DFT results

| crystal | space group | functional | remark | maximum zone-center phonon frequency (no LO-TO splitting) [cm⁻¹] | observed |
|---|---|---|---|---|---|
| Nb3Pd2 | I4/mmm | r2SCAN | without LO-TO splitting | 235 | - |
| GaLiC | F-43m, No. 216 | WC | without LO-TO splitting | 534 | - |
| Zn6Se2TeS3 | P1, No. 1 | PBEsol | without LO-TO splitting | 316 | - |
| PbLiCsF6 | P312, No. 149 | PBEsol | without LO-TO splitting | 488 | - |
| InCu2 | Cmcm, No. 63 | CHGNet 0.3.0 (machine-learned potential) | without LO-TO splitting | 195 | - |
| Pd3La4O8 | I4/mmm, No. 139 | r2SCAN | without LO-TO splitting | 592 | - |
| Y2SH4 | R-3m | vdW-DF-cx | without LO-TO splitting | 1285 | - |
| tellurium (Te) | R-3, No. 148 | WC | doubtful: it relaxed to a cell whose proportions differ from the given one's by over 8%; without LO-TO splitting | 117 | Te (crystalline tellurium (helical chains), P3121): highest zone-centre phonon 144 cm⁻¹ (Raman spectroscopy) |